DFT results

Q: What does LDA (VWN) give for Mn2CuZn (P4/mmm) (remark: not the ground state)?
A: The calculated bandgap is 0.00 eV.

Task: estimate the HSE03 result for Cl<sub>2</sub>CuH<sub>4</sub>O<sub>2</sub> (C2/m) (remark: not the ground state).
Answer: calculated bandgap 2.73 eV

Task: estimate the DFT (PBE) result for AsGa<sub>2</sub>P (P3m1).
Answer: calculated bandgap 0.94 eV
As measured, AsGa2P (alloy, F-43m) has a band gap of 2.0 eV (300 K).

Q: What does rev-vdW-DF2 give for ZrTaSe2Te2 (P-6m2)?
A: The calculated bandgap is 0.00 eV.

Q: What does DFT-LDA give for δ′-Ti2N (I41/amd) (-0.8% biaxial strain in the (001) plane)?
A: The calculated bandgap is 0.00 eV.

Task: estimate the DFT (PBE) result for GaN<sub>2</sub>Y (R-3m).
Answer: calculated bandgap 1.60 eV

Q: What does DFT (PBE) give for tetragonal lithium indium oxide (-1.2% biaxial strain in the (001) plane)?
A: The calculated bandgap is 1.96 eV.
Measurements on LiInO2 (I41/amd) find an optical gap of 4.0 eV (from a Tauc plot, at an unstated temperature, by diffuse reflectance, on a powder).

Task: estimate the revPBE+D3(BJ) result for MgTe<sub>2</sub>Zn (P-4m2).
Answer: calculated bandgap 1.78 eV